Calculated properties

| Crystal | Symmetry | System | lab value | Theory | Mean atomic volume [Å³/atom] |
|---|---|---|---|---|---|
| monoclinic ordered Mg0.25Zn0.75O | Pm | - | - | DFT-HSE06 | 11.9 |
| tetragonal Y3Rh2In | P4/mmm | - | - | r2SCAN+SOC | 22.2 |
| TaNb2Mo5 | I4/mmm | -1.5% biaxial strain in the (001) plane | - | DFT-r2SCAN | 16.1 |
| orthorhombic ZrTa3Si2Ge2Te4 | Fmm2 | - | - | DFT (LDA) | 20.9 |
| cubic Nb3Au | Pm-3n | - | volume = 17.56 Å³/atom (diffraction) | TM | 17.5 |
| K2GaScO4 | P2/m | - | - | r2SCAN+D3(BJ) | 12.7 |
| monoclinic HfZr2WN4 | P2/m | - | - | DFT-PBEsol | 11.2 |
| V6Sn2O | P-3m1 | - | - | DFT-PBEsol | 13.7 |
| rhombohedral ZnPbF6 | R-3 | ε_[1-100] = +3%, uniaxial | unstrained ZnPbF6 (R-3): volume = 13.86 Å³/atom (diffraction) | PBE0+SOC | 15.5 |
| Ti2CuGe | P4/mmm | +1% biaxial strain in the (001) plane | - | DFT-PBEsol | 14.4 |
| Ag2Cu2TiS4 | I-42m | - | - | BLYP | 22.3 |
| orthorhombic KTaO3 | Cmmm | - | KTaO3 (Pm-3m): volume = 12.69 Å³/atom (298 K, diffraction) | DFT-r2SCAN | 13.4 |
| rhombohedral AgAlS2 | R-3m | - | AgAlS2 (P3m1): volume = 18.14 Å³/atom (diffraction) | WC | 19.6 |
| tetragonal WRu2Ni | P4/mmm | - | - | HSE03 | 13.1 |
| BaSrRh4Ge2As2 | Amm2 | - | - | DFT-PBEsol | 19.9 |
| rhombohedral HfTaC2 | R-3m | - | - | DFT-HSE06 | 11.7 |
| monoclinic Pb4AsSbBr2 | P2/m | - | - | PET-OMat-S (machine-learned potential) | 33.2 |
| orthorhombic Ga2AlNP2 | Imm2 | - | - | PET-OMat-S (machine-learned potential) | 17.1 |
| Ba2CuSi | R3m | - | - | DFT-r2SCAN | 37.1 |
| cubic HfNiCuIn | F-43m | (001) plane strained biaxially by -1% | - | optB86b-vdW | 15.5 |
| alpha-Sn | Fd-3m | - | volume = 34.19 Å³/atom (diffraction) | DFT-PBEsol | 35.0 |
| Ca2HfTaN4 | P2/m | - | - | BEEF-vdW | 12.7 |
| La3Sb2Se | P-3m1 | - | - | TM | 32.0 |
| tetragonal NbMoPd | P4/nmm | - | - | CHGNet 0.3.0 (machine-learned potential) | 16.5 |